Calculated properties

1. ordered Hf0.75Ti0.25TaSi [#38], uniaxial strain ∥ [010]: -3%: r²SCAN cell parameter a 5.388 Å, cell length b 5.222 Å, lattice parameter c 14.56 Å, density ρ 11.51 g/cc, average nearest-neighbor distance 2.661 Å, shortest Hf nearest-neighbour distance 2.683 Å
2. NbCoSe2 [#115]: HSE06 net magnetic moment μ 0.2 Bohr magnetons per atom
3. copper(I) arsenide (Cu3As) [#221]: PET-OMat-S (machine-learned potential) volume 24 Å3/atom; vs experiment: Cu3As (P-3c1): volume = 13.48 Å³/atom (diffraction)
4. LaFeC2 [#9], fixed CeFeC2 cell: HSE06 net magnetic moment μ 0.4 Bohr magnetons per atom
5. LiYI4 [C2/m]: r²SCAN+D3(BJ) reciprocal of the direction-averaged inverse hole effective mass 1.622 m₀, relative energy vs. P2/m ordering 40.65 meV/atom
6. EuCu2Si2 [#139], under 16 GPa: PBEsol cell parameter a 3.854 Å, lattice parameter c 9.561 Å, density ρ 7.840 g/cc, average nearest-neighbor distance 2.421 Å; vs experiment: EuCu2Si2 (ThCr2Si2 type, I4/mmm) at ambient pressure: a = 4.055, c = 9.918 Å (powder, 300 K, X-ray diffraction)
7. MgSn3PbSe5 [#8], +1% [001] uniaxial strain, lateral dimensions fixed: HSE06 computed smallest valence-to-conduction band gap at the same k-point 0.855 eV
8. ordered Cd0.75Zn0.25S0.75Te0.25 [#156], uniaxial strain ∥ [11-20]: -2%: N12 strain energy 1.640 meV/atom, uniaxial tensile stress (negative in compression) -0.965 GPa
9. RhGe4 [P3121]: r²SCAN+rVV10 (remark: doubtful: the average over energy may be far from the value at the Fermi level itself, and can even change the other way) mean density of states in a window of roughly ±0.4 eV centred on EF 0.232 states/eV per atom
10. Nb2Pd4InGa [Pmmm], +2.25% shear strain between [001] and [100]: HSE06 computed band gap Eg 0.0 eV
11. Mo4Co2NiRu [#25]: PBEsol bulk modulus 281 GPa
12. TiSiC2 [#26]: MS1 computed smallest valence-to-conduction band gap at the same k-point 0.926 eV